DFT results

Crystal; Symmetry; System; experiment; Method; Average volume per atom [Å^3/atom]
LiMg2AlTe4; I-42m; -; -; r2SCAN; 32
alpha-nickel molybdate; -; -; -; r2SCAN+U; 12
Pt3InSn5; Imm2; -; -; r2SCAN; 22
Al2TaSbO8; Imm2; -; -; r2SCAN+rVV10; 10
V2OsB2; Cmmm; no spin; -; r2SCAN; 10
Li12Mo5PoO24; P1; -; -; HSE06; 14
HfZrGeO6; P321; -; -; r2SCAN; 11
Sc3Ti3N5; R3m; -; -; r2SCAN; 11
Li3CuGa4Si8O24; P1; -; -; r2SCAN; 10
In2Zr7N8; P-6m2; -; -; r2SCAN; 14
AgHgSI; P2_12_12_1; -; AgHgSI (Pmma): volume 29.06 Å³/atom (diffraction); r2SCAN+rVV10; 29
Mo6Cd7C4O4; P-3m1; -; -; r2SCAN; 15
CuScHf3Ge4Se12; R3m; -; -; r2SCAN+D4; 25
CaLa2ZrO6; P2_1; -; -; r2SCAN; 15
SbAsOSeS; P2_1; -; -; r2SCAN+D4; 24
CaNi3B2; P6/mmm; -; -; r2SCAN; 11
CsTh6Al7Ge2Si9; P-6m2; -; -; BEEF-vdW; 23
lithium teflate; P-1; -; -; r2SCAN; 14
CuHgSiPS2; C2/m; -; -; HSE06; 27
YBe2; P6/mmm; -; -; r2SCAN+rVV10; 17
Ca3AgSi3; C2/m; -; -; r2SCAN; 23
ZrTaGa4; I-4m2; -; -; r2SCAN; 17
BiNbO4; P-1; -; volume 13.55 Å³/atom (diffraction); r2SCAN; 14
K2ZnSi; Cmcm; -; -; r2SCAN; 30